Calculated properties

Crystal; Symmetry; Case; measured; Functional; Remark; Result
trigonal tellurium; P3121; -; a = 4.457, c = 5.929 Å (hexagonal (A8), 293 K), density 6.1 g/cm³; PBEsol; -; "lattice parameter along the a axis 4.314 angstrom; cell length c 5.962 angstrom; ρ_calc 6.615 g/cc; mean NN distance 2.911 angstrom"
MgSrO4; C2/m; at 12 gigapascals; -; HSE06; -; "lattice parameter along the a axis 5.744 angstrom; b 4.657 angstrom; cell length c 4.901 angstrom; ρ_calc 4.485 g/cc; mean NN distance 1.695 angstrom; average distance from the Mg site to its 10 nearest neighbors 2.404 angstrom"
Ti2AlN MAX phase; -; [0001] axis strained uniaxially by -1.6%; unstrained Ti2AlN (hexagonal H phase, P63/mmc): a = 2.994 Å, density 4.31 g/cm³ (298 K, calculated from lattice parameters); r2SCAN; -; "lattice parameter along the a axis 2.992 angstrom; cell length c 13.39 angstrom; ρ_calc 4.372 g/cc; mean NN distance 2.257 angstrom; d_min(Ti–first shell) 2.079 angstrom; longest Ti–X distance (X = first-shell neighbor) 2.079 angstrom"
NaFeO6I; P312; at 5 gigapascals; -; r2SCAN; -; "lattice parameter along the a axis 4.946 angstrom; cell length c 4.832 angstrom; ρ_calc 4.893 g/cc; mean NN distance 1.920 angstrom; average distance from the Na site to its 6 nearest neighbors 2.312 angstrom"
ScBiO4; Cmmm; -; -; HSE06; -; "lattice parameter along the a axis 6.709 angstrom; b 6.979 angstrom; cell length c 3.264 angstrom; ρ_calc 6.910 g/cc; mean NN distance 2.076 angstrom; d_min(O–first shell) 2.043 angstrom"
Ga2Al4N3As3; P3m1; -; -; PBEsol; -; "lattice parameter along the a axis 3.544 angstrom; cell length c 17.85 angstrom; ρ_calc 4.397 g/cc; mean NN distance 2.082 angstrom; d_min(As–first shell) 2.327 angstrom; longest As–X distance (X = first-shell neighbor) 2.467 angstrom"
Pb3SnSeTe2S; Pmm2; +0.8% equibiaxial strain in (001); -; HSE06; -; "lattice parameter along the a axis 4.435 angstrom; b 6.366 angstrom; cell length c 8.824 angstrom; ρ_calc 7.375 g/cc; mean NN distance 3.046 angstrom; d_min(Se–first shell) 2.944 angstrom"
Ag3TlZrS4; P-43m; -; -; HSE06; -; "lattice parameter along the a axis 6.312 angstrom; ρ_calc 4.936 g/cc; mean NN distance 2.557 angstrom; d_min(Ag–first shell) 2.642 angstrom; longest Ag–X distance (X = first-shell neighbor) 2.642 angstrom"
PdNi3Au3In3; P3m1; -0.8% equibiaxial strain in (0001); -; r2SCAN; -; "lattice parameter along the a axis 4.290 angstrom; cell length c 10.73 angstrom; ρ_calc 11.82 g/cc; mean NN distance 2.584 angstrom; d_min(Pd–first shell) 2.588 angstrom; longest Pd–X distance (X = first-shell neighbor) 2.924 angstrom"
Ba2FePbO6; Fm-3m; at 9 gigapascals; -; r2SCAN; not the ground state; "lattice parameter along the a axis 8.063 angstrom; ρ_calc 8.030 g/cc; mean NN distance 2.114 angstrom; d_min(Pb–first shell) 2.130 angstrom; longest Pb–X distance (X = first-shell neighbor) 2.130 angstrom; volumetric strain -5.462 %"
CaAuZn3; I4mm; -; -; PBEsol; -; "lattice parameter along the a axis 4.050 angstrom; cell length c 11.44 angstrom; ρ_calc 7.669 g/cc; mean NN distance 2.648 angstrom"
Sr2Pd4As3; I-4m2; +0.5% biaxial strain in the (001) plane; -; r2SCAN; -; "lattice parameter along the a axis 4.359 angstrom; cell length c 19.86 angstrom; ρ_calc 7.265 g/cc; mean NN distance 2.659 angstrom; d_min(Sr–first shell) 3.256 angstrom; longest Sr–X distance (X = first-shell neighbor) 3.479 angstrom"
RbGeCl3 (rubidium germanium trichloride); R-3; -; -; HSE06; doubtful: two programs disagree under PBEsol; lattice parameter along the a axis 8.020 angstrom
Sc5Pt4Li; P4/mmm; -2.4% equibiaxial strain in (001); -; r2SCAN; -; "lattice parameter along the a axis 3.292 angstrom; cell length c 16.76 angstrom; ρ_calc 9.255 g/cc; mean NN distance 2.828 angstrom; d_min(Li–first shell) 3.006 angstrom; longest Li–X distance (X = first-shell neighbor) 3.411 angstrom"
ordered TiS0.8Se1.2; C2/m; C2/m-type order, 53% pairs of dissimilar atoms; -; r2SCAN+D3(BJ); -; "lattice parameter along the a axis 13.31 angstrom; b 3.478 angstrom; cell length c 13.42 angstrom; ρ_calc 4.498 g/cc; mean NN distance 2.461 angstrom; β angle of the conventional unit cell 91.00 deg"
NiCuAl2; Imm2; +1% equibiaxial strain in (001); -; r2SCAN; -; "lattice parameter along the a axis 2.773 angstrom; b 7.881 angstrom; cell length c 4.691 angstrom; ρ_calc 5.708 g/cc; mean NN distance 2.497 angstrom; d_min(Al–first shell) 2.492 angstrom"
Pb5ZnSe6; C2/m; -; -; r2SCAN; -; "lattice parameter along the a axis 18.73 angstrom; b 4.341 angstrom; cell length c 8.640 angstrom; ρ_calc 7.733 g/cc; mean NN distance 2.818 angstrom; β angle of the conventional unit cell 105.7 deg"
C4H4I2ZnN2; Imma; at 1.5 gigapascals; -; rVV10; -; "lattice parameter along the a axis 7.242 angstrom; b 7.888 angstrom; cell length c 12.79 angstrom; ρ_calc 3.629 g/cc; mean NN distance 1.483 angstrom; d_min(C–first shell) 1.086 angstrom"
Nb2AlC MAX phase; -; [11-20] axis strained uniaxially by +3.6%; unstrained Nb2AlC (P63/mmc): a = 3.107, c = 13.888 Å (X-ray diffraction), density 6.5 g/cm³; r2SCAN; -; "lattice parameter along the a axis 3.111 angstrom; cell length c 13.79 angstrom; ρ_calc 6.324 g/cc; mean NN distance 2.343 angstrom; d_min(C–first shell) 2.170 angstrom; longest C–X distance (X = first-shell neighbor) 2.208 angstrom"
BiAs3Se6; P21/m; +0.75% equibiaxial strain in (001); -; HSE06; -; "lattice parameter along the a axis 11.82 angstrom; b 3.859 angstrom; cell length c 12.49 angstrom; ρ_calc 5.595 g/cc; mean NN distance 2.518 angstrom; d_min(Bi–first shell) 2.753 angstrom"
15R-carborundum; -; -; a = 3.08, c = 37.801 Å (15R), density 3.21 g/cm³ (15R); r2SCAN; -; "lattice parameter along the a axis 3.077 angstrom; cell length c 37.77 angstrom; ρ_calc 3.225 g/cc; mean NN distance 1.884 angstrom; d_min(C–first shell) 1.883 angstrom; longest C–X distance (X = first-shell neighbor) 1.894 angstrom"
6R-tantalum(IV) selenide; R3m; -0.5% equibiaxial strain in (0001); "unstrained TaSe2 (6R, R3m): a = 3.455 Å; unstrained TaSe2 (α): density 8.6 g/cm³"; r2SCAN+D3(BJ); -; "lattice parameter along the a axis 3.449 angstrom; cell length c 37.94 angstrom; ρ_calc 8.640 g/cc; mean NN distance 2.586 angstrom; d_min(Se–first shell) 2.583 angstrom; longest Se–X distance (X = first-shell neighbor) 2.591 angstrom"
ordered HfS0.5Te1.5; P-3m1; -; -; rev-vdW-DF2; -; "lattice parameter along the a axis 7.660 angstrom; cell length c 6.720 angstrom; ρ_calc 7.508 g/cc; mean NN distance 2.747 angstrom"
SnSi4Ge4C; Cm; +2.25% equibiaxial strain in (100); -; r2SCAN; -; "lattice parameter along the a axis 19.91 angstrom; b 3.888 angstrom; cell length c 5.544 angstrom; ρ_calc 4.290 g/cc; mean NN distance 2.260 angstrom; d_min(Ge–first shell) 2.384 angstrom"
ordered Ga1.5Al1.5N2P; P3m1; -; -; r2SCAN; -; "lattice parameter along the a axis 3.352 angstrom; cell length c 16.72 angstrom; ρ_calc 4.166 g/cc; mean NN distance 2.006 angstrom"
VFe2Al; Fm-3m; -; a = 5.76 Å; r2SCAN; -; "lattice parameter along the a axis 5.658 angstrom; ρ_calc 6.955 g/cc; mean NN distance 2.450 angstrom; d_min(Fe–first shell) 2.450 angstrom; longest Fe–X distance (X = first-shell neighbor) 2.450 angstrom"
Ta3Ru; P4/mmm; -; -; r2SCAN; -; "lattice parameter along the a axis 3.204 angstrom; cell length c 6.569 angstrom; ρ_calc 15.86 g/cc; mean NN distance 2.784 angstrom; d_min(Ta–first shell) 2.770 angstrom; longest Ta–X distance (X = first-shell neighbor) 3.383 angstrom"
InGaSbAs; Cm; at 2 GPa; -; r2SCAN; -; "lattice parameter along the a axis 14.22 angstrom; b 4.278 angstrom; cell length c 7.415 angstrom; ρ_calc 5.700 g/cc; mean NN distance 2.545 angstrom; d_min(Ga–first shell) 2.446 angstrom"
Rb2Al2PbSn; P4mm; -; -; r2SCAN; -; "lattice parameter along the a axis 4.682 angstrom; cell length c 9.024 angstrom; ρ_calc 4.623 g/cc; mean NN distance 3.113 angstrom; d_min(Al–first shell) 2.856 angstrom; longest Al–X distance (X = first-shell neighbor) 2.910 angstrom"
C9H5N; P-1; at 2 gigapascals; -; r2SCAN+D3(BJ); -; "lattice parameter along the a axis 3.548 angstrom; b 8.412 angstrom; cell length c 10.01 angstrom; ρ_calc 1.482 g/cc; mean NN distance 1.146 angstrom; d_min(N–first shell) 1.334 angstrom"
Ta3Ru3Pd2; Pmmm; -0.75% equibiaxial strain in (100); -; r2SCAN; -; "lattice parameter along the a axis 3.897 angstrom; b 3.922 angstrom; cell length c 7.984 angstrom; ρ_calc 14.41 g/cc; mean NN distance 2.709 angstrom; d_min(Ta–first shell) 2.655 angstrom"
CdI2-type titanium(IV) telluride; -; -; a = 3.782, c = 6.552 Å (hexagonal), density 6.24 g/cm³; r2SCAN+D3(BJ); -; "lattice parameter along the a axis 3.779 angstrom; cell length c 6.541 angstrom; ρ_calc 6.220 g/cc; mean NN distance 2.762 angstrom; d_min(Ti–any atom) 2.762 angstrom"